r2SCAN gives WRuCoNi (space group Pmmm) (+3% biaxial strain in the (001) plane) (remark: without LO-TO splitting) a maximum zone-center phonon frequency (no LO-TO splitting) of 257 cm^-1.
PET-OMat-S (machine-learned potential) gives monoclinic HgInAsSe (space group Cm, no. 8) a V/N of 30.3 Å^3/atom.
HSE06+D3(BJ) gives rhombohedral La₂Te₂S (space group R3̄m, no. 166) a V/N of 33.0 Å^3/atom.
PBEsol predicts that fcc platinum (ε_[001] = +2%, uniaxial) has a resistivity ρ at 300 K of 8.0 μΩ·cm. Experiment gives unstrained Pt (Fm-3m) a resistivity of 9.8 μΩ cm (annealed).
GW (G0W0@r²SCAN) predicts that monoclinic calcium metatantalate (space group C2/m, no. 12) has a calculated E_gap of 6.37 eV. In experiments on CaTa2O6 (phase not stated), the band gap is 4.0 eV.
HSE06 gives purple gold (AuAl₂) ((111) biaxial strain, ε_∥ = -1.5%, ε_⊥ = 0) an electronic DOS in a window of about ±0.2 eV centered on the Fermi energy of 0.261 states/eV per atom, an average band velocity magnitude at E_F of 12.37 10⁵ m/s, a strain energy of 6.682 meV atom⁻¹ and a ⟨σ_∥⟩ (tension positive) of -4.093 GPa.
r2SCAN gives orthorhombic RaAg₂Cl₆ (space group Immm, no. 71) a bulk modulus of 34 GPa.
PBEsol+SOC predicts that Ti2Ag3 (space group C2/m) has a calculated E_gap of 0.00 eV.
PBEsol predicts that tetragonal Cu₂GaFeTe₄ (space group I4̄, no. 82) has a magnetization M of 0.45 μB per atom.
HSE06 gives hexagonal AlC₂ (space group P6/mmm, no. 191) (in the unit cell of AlB₂) (remark: without LO-TO splitting) a maximum zone-center phonon frequency (no LO-TO splitting) of 363 cm^-1.
rVV10 predicts that tetragonal CaAl₂Ga₄ (space group I4/mmm, no. 139) (in the unit cell of CaMg₂Ga₄) has an electronic DOS in a window of about ±0.2 eV centered on the Fermi energy of 0.468 states/eV per atom.
MS-PBEl predicts that alpha-silver aluminum oxide has a calculated E_gap of 1.57 eV. As measured, AgAlO2 (R-3m) has a band gap of 3.2 eV (3-layer polytype, powder, diffuse reflectance).
HSE06 predicts that CaPdRuSiGe (space group C2221) has a longitudinal acoustic velocity (polycrystalline average) of 5.707 km s⁻¹, an aggregate shear-wave velocity V_S of 3.326 km s⁻¹ and a Debye temperature derived from elastic moduli of 423.8 K.
PBEsol predicts that orthorhombic HgZn₂SeTe₂ (space group Imm2, no. 44) has an aggregate shear-wave velocity V_S of 1.792 km s⁻¹ and a Debye temperature derived from elastic moduli of 196.8 K.
PBEsol predicts that Ru3Al5 (space group Amm2) has a bulk modulus of 165 GPa.
HSE06 predicts that trigonal GaInAl₂O₆ (space group P3̄m1, no. 164) has a calculated E_g (direct) of 4.639 eV.
r2SCAN gives orthorhombic Ta₂ZrMoC₄ (space group Pmmm, no. 47) a calculated E_gap of 0.00 eV.
LDA (VWN) predicts that tetragonal SrPb₂Bi (space group P4/mmm, no. 123) (biaxially strained by +0.8% in the (110) plane) has an average band velocity magnitude at E_F of 6.295 10⁵ m/s.
r²SCAN+D3(BJ) predicts that trigonal HfTi₂S₆ (space group P3̄1m, no. 162) (biaxially strained by -1% in the (0001) plane) (remark: without LO-TO splitting) has a maximum zone-center phonon frequency (no LO-TO splitting) of 366 cm^-1.
HSE06 gives cubic Y₃InN (space group Pm3̄m, no. 221) a bulk modulus of 92 GPa.
r2SCAN gives BeCdZnTe2Se (space group C2) a ρ of 5.449 g/cm3, a nearest-neighbor distance averaged over all atoms of 2.480 angstrom, a unit cell dimension a of 5.898 angstrom, a b-axis length of 18.25 angstrom, a c-axis length of 5.899 angstrom and a cell angle beta (conventional cell) of 90.33 °.
PBEsol predicts that tetragonal TaNi (space group P4/nmm, no. 129) has a resistivity ρ at 300 K of 14.7 μΩ·cm.
PET-OMAD-S (machine-learned potential) predicts that triclinic Ga₄In₂N₂Sb₃As (space group P1, no. 1) has an aggregate shear-wave velocity V_S of 2.363 km s⁻¹ and a Debye temperature derived from elastic moduli of 278.9 K.
PET-OMAD-S (machine-learned potential) predicts that monoclinic Mg₃ZnO₄ (space group C2/m, no. 12) has a V/N of 9.5 Å^3/atom.